First-principles data

HSE gives tetragonal thallium tetrafluoroaluminate (space group #140) a computed energy band gap of 5.4 eV.

r2SCAN+rVV10 predicts that tetragonal Ba₃Cu₂Sc₂O₅Se₂ (space group #139) has a computed energy band gap of 1.9 eV. Experiment gives it a band gap of 3.09 eV (powder, diffuse reflectance).

r2SCAN+D4 predicts that monoclinic ZnGe₂I₆ (space group #6) has a computed energy band gap of 1.7 eV.

HSE gives orthorhombic ordered Hf₀.₅Zr₀.₅I₃ (space group #31) a computed energy band gap of 0.7 eV.